Benchmark for type-I clathrate Ba4Au3Ge20

Debye temperature: calculated: PBE+D3 222 K; revPBE 207 K; BLYP 178 K; DFT-PBE 213 K; DFT (LDA) 234 K; vdW-DF2 148 K; DFT-PBEsol 227 K; RPBE 205 K; r²SCAN+D3 249 K; r²SCAN+rVV10 248 K; DFT-r2SCAN 245 K; revPBE+D3 224 K | experiment: 235 K (type-I clathrate, diffraction, single-crystal XRD ADPs); 251 K (type-I clathrate, diffraction, powder XRD ADPs)
Young's modulus: calculated: DFT-r2SCAN 78.9 GPa; r²SCAN+rVV10 82 GPa | experiment: 70 GPa (298 K, resonant ultrasound spectroscopy)
Volume: calculated: vdW-DF3-opt2 23.86 Å³/atom; LAK 24.93 Å³/atom; revPBE+D3 23.32 Å³/atom; HSE06+D3 22.56 Å³/atom; optB88-vdW 24.13 Å³/atom; PBE0 23.58 Å³/atom; r²SCAN+D4 23.34 Å³/atom; DFT-PBE 24.43 Å³/atom; DFT-r2SCAN 23.58 Å³/atom; DFT (LDA) 22.5 Å³/atom; SCAN 23.24 Å³/atom; DFT-HSE06 23.65 Å³/atom; DFT-PBEsol 23.19 Å³/atom; B3LYP 25.09 Å³/atom | experiment: 23.32 Å³/atom (diffraction)